Computed values

compound, space group, case, method, remark, result, expt.
Ca1 Ga1 Rh2 Si1, "P4/nmm, #129", "(100) surface, 8.2 Å film", HSE06, -, calculated band gap 0.00 eV, -
Mg1 S2 Sc1, "R-3m, #166", "(11-20) surface, 5.4 Å film", PBEsol, -, surface energy 1.13 J/m2, -
Ba5 S3 Se1 Te1, "Imm2, #44", -, HSE06, -, density 4.600 g/cm³; mean distance to the nearest neighbour 3.226 Å; lattice constant a 4.636 Å; lattice constant b 6.621 Å; lattice constant c 23.27 Å; mean distance from Se to its 6 nearest neighbours 3.288 Å, -
Y3Sc2InN6, P-3m1, "neutral N interstitial, 36-atom cell, from the pure elements", SOGGA, doubtful: it includes the strain energy of another functional's geometry, formation energy 1.96 eV, -
Al2 N1 P1, "Pmc2_1, #26", "O substitutional on N (O_N), 1 in 16", r2SCAN, -, lattice constant a 3.494 Å; lattice constant b 6.034 Å; lattice constant c 5.611 Å; mean distance from the doped site to its 4 nearest neighbours 2.030 Å; change in volume per atom 0.283 %, -
C1 Rb1, "Pnma, #62", -, TASK, -, calculated band gap 4.94 eV, -
Ni3 Pt1, "C2/m, #12", "(010) surface, 6.5 Å film", MACE-MPA-0 (machine-learned potential), -, surface energy 2.28 J/m2, -
Mo1 V1, "P4/nmm, #129", "(001) surface, 12.2 Å film", r2SCAN+D3(BJ)+SOC, "doubtful: the cells may differ in a second way, such as a distortion that only some of them made, so their differences needn't come from the stated change", density of states within about 0.2 eV of the Fermi level 1.225 states/eV per atom, -
Be1 Se4 Zn3, "P-43m, #215", "S substitutional on Se (S_Se), 1 in 16", r2SCAN, -, calculated widest gap near the Fermi level 2.506 eV; calculated gap between filled and empty levels 2.506 eV, -
Ir3 V1, "Pm-3m, #221", "W substitutional on vanadium (W_V), 1 in 8", LDA, doubtful: it includes the strain energy of another functional's geometry, substitution energy 0.66 eV, -
Sc2HfN3, P-3m1, -, HSEsol, -, density of states within about 0.4 eV of the Fermi level 0.142 states/eV per atom, -
paratellurite (TeO2), -, "(100) surface, 12.1 Å film", mBEEF, -, calculated smallest direct gap 3.302 eV, "bulk TeO2 (alpha-TeO2 (paratellurite), P41212): smallest direct gap = 3.79 eV (powder, diffuse reflectance spectroscopy)"
Al1 C2 Si1 Ti4, "P-6m2, #187", -, r2SCAN, -, density of states within about 0.2 eV of the Fermi level 0.372 states/eV per atom, -
CaBi2S4, R-3m, "sheet, 2 layers", r2SCAN+D3(BJ), -, calculated band gap 1.62 eV, -
L12 TmPt3, -, -, PBEsol+SOC, -, calculated band gap 0.00 eV, -
Ba1 Ni1 O5 Yb2, "Immm, #71", "(100) surface, 5.5 Å film", PBEsol, "doubtful: the cells may be in different spin or electronic states, so their differences needn't come from the stated change; 4f moments left out", magnetic moment 0.22 μB/atom, -
Hf1 Si6 Ta1 Zr1, "P2, #3", "neutral Hf-on-Ta antisite defect (Hf_Ta), 36-atom cell, from the pure elements", LDA, doubtful: it includes the strain energy of another functional's geometry, formation energy -0.18 eV, -
Ir1 Ni1 Y2, "Fm-3m, #225", "(110) surface, 4.8 Å film", r2SCAN, -, mean distance to the nearest neighbour 2.678 Å; distance between the film's outermost nuclei 2.608 Å; shortest distance between two atoms 2.670 Å, -
Cu2 F6 La1, "C2/m, #12", "(110) surface, 14.7 Å film", PBEsol, doubtful: this method may have relaxed the cell to another structure than the given one, electron affinity 5.22 eV, -
NaGdSe2, R-3m, "(11-20) surface, 8.3 Å film", HSEsol, -, largest spin moment on one atom 7.040 μB, -
Be2 Hg1 S4 Zn1, "Cm, #8", -, r2SCAN+D4, -, calculated smallest direct gap 2.197 eV, -
MgZn7SSe7, Cm, "neutral Zn vacancy (site 4 of 5), 32-atom cell", r2SCAN, "doubtful: the moment doesn't fit the electron count, so bands are partly filled on this k-mesh", net spin moment of the cell 1.111 μB; largest spin moment on one atom 0.253 μB, -
As1 I1 Ra2, "R-3m, #166", "neutral I vacancy defect (Vac_I), 28-atom cell, from the pure elements", rev-vdW-DF2, doubtful: it includes the strain energy of another functional's geometry, formation energy 3.94 eV, -
Ni3 W1, "P6_3/mmc, #194", "(10-10) surface, 8.7 Å film", LDA, -, calculated band gap 0.00 eV, -
Ag1 Ga1 Sc2, "P4/mmm, #123", "neutral Ag-on-Ga antisite defect (Ag_Ga), 32-atom cell, from the pure elements", LDA, doubtful: it includes the strain energy of another functional's geometry, formation energy 0.67 eV, -
CaRuGa2, R-3m, "(11-20) surface, 6.3 Å film", HSE06, -, work function 3.92 eV, -
Al1 Mo1 Rh2, "P4/mmm, #123", "(110) surface, 7.9 Å film", PBEsol, -, density of states within about 0.2 eV of the Fermi level 0.805 states/eV per atom, -
Ag1 Co2 Sn4, "C2/m, #12", -, PBEsol, -, volume 19.1 Å³/atom, -
Ba1 Cl1 O3 V1, "Pnma, #62", "F substitutional on O (F_O) (2-fold site), 1 in 24", HISS, -, calculated widest gap near the Fermi level 4.029 eV; calculated gap between filled and empty levels 4.029 eV; net spin moment of the cell 1 μB; largest spin moment on one atom 0.813 μB, -
As2 Nb1 Rh1, "Pnma, #62", "Co substitutional on Rh (Co_Rh), 1 in 8", HSE06, -, density of states within about 0.4 eV of the Fermi level 0.362 states/eV per atom, -
Zr2RuZn, P4/mmm, "(110) surface, 9.2 Å film", r2SCAN, -, work function 4.09 eV, -
W3MoS3Se5, Pm, "Nb substituting for Mo, 1 in 4", r2SCAN+rVV10, -, lattice constant a 5.650 Å; lattice constant b 3.266 Å; lattice constant c 12.88 Å; mean distance from the doped site to its 6 nearest neighbours 2.512 Å; change in volume per atom 0.054 %, -